{"formula": "Cu2 Pd6 Ta1", "sg": "P-31m", "xc": "DFT-r2SCAN", "rigidity modulus [GPa]": 54, "Young modulus [GPa]": 147}
{"formula": "trirutile-type Al2TeO6", "xc": "DFT-HSE06", "computed direct gap Eg^dir [eV]": 4.24}
{"formula": "La2 N1 P1", "sg": "R-3m", "xc": "DFT-HSE06", "magnetic moment per atom [μ_B/atom]": 0.00}
{"formula": "Al8 H8 Mo3 N16 V1", "sg": "P63/mmc", "xc": "DFT-r2SCAN", "surface energy for the energetically favored orientation and termination [J/m²]": 0.06}
{"formula": "Y4As2Se3", "sg": "C2/m", "xc": "DFT-r2SCAN", "average volume per atom [Å^3/atom]": 27.1}
{"formula": "Mo3 Nb1 O8", "sg": "P1", "xc": "r2SCAN+rVV10", "magnetic moment per atom [μ_B/atom]": 0.00}
{"formula": "tungsten dinitride (WN2)", "sg": "P-6m2", "experiment": "WN2 (R-3m): volume 13.18 Å³/atom (diffraction)", "xc": "DFT-r2SCAN", "average volume per atom [Å^3/atom]": 9.5}
{"formula": "Au1 Ru1 V2", "sg": "P4/nmm", "case": "(001) surface", "xc": "DFT-r2SCAN", "E_surf [J/m²]": 0.90}